cubic inverse perovskite Sr3GeO by r2SCAN+rVV10 → average volume per atom 25.3 A^3/atom [experiment: Sr3GeO (Pnma): volume 25.73 Å³/atom (diffraction)]
1T-NbTe2 by r2SCAN+D4 (remark: the magnetic order is undecided) → max. atomic moment 0.23 Bohr magnetons, magnetic polarization J 0.00 T, magnitude of the spin polarisation of the Fermi-level density of states 0.00 %, energy by which FM order is favored over the best competing order -2 meV per magnetic atom
Sn4Te3Se in Pm-3m by r2SCAN+rVV10 → net magnetic moment μ 0.00 Bohr magnetons per atom
scheelite-type SrMoO4 in I41/a by HSE06 → theoretical Eg^dir 5.25 eV
(1 1 1) TiO4H4 surface in Fdd2 by r2SCAN+U+rVV10 → γ_surf 0.49 J/m2
HfMgLu2As4 in I4/mmm by r2SCAN → net magnetic moment μ 0.00 Bohr magnetons per atom
NiCu8Sn3 in Cmcm by r2SCAN → formation energy per atom 0.01 eV atom⁻¹
Os2ErHoB4 in P21/m by r2SCAN+rVV10 (remark: 4f moments left out) → net magnetic moment μ 0.00 Bohr magnetons per atom
Al2Zn5CdHgNi8 in I4mm by r2SCAN → formation energy per atom -0.28 eV atom⁻¹
Al2In2Zn3CdAs4S4 in P1 by LDA → average volume per atom 22.1 A^3/atom
Be4CdTe5 in Imm2 by G0W0 with spin-orbit coupling → theoretical bandgap energy 2.56 eV
GaHf5Ge3 in P63/mcm by r2SCAN → theoretical density 11.91 g/cm³, energy above the convex hull of competing phases 52 meV/atom, E_coh per atom 5.82 eV atom⁻¹, electronic density of states at the Fermi level N(EF) 0.54 per eV per atom
Li2ScHfN3 in P21/c by r2SCAN → average volume per atom 10.3 A^3/atom
PdThOTe in P4/nmm by HSE06 → theoretical density 10.51 g/cm³, energy above the convex hull of competing phases 42 meV/atom
(1 1 0) BiSnIn2 surface in P4mm by r2SCAN+rVV10 → γ_surf 0.39 J/m2
IrOsFeGe in F-43m by r2SCAN → G 90 GPa, modulus of elasticity in tension 241 GPa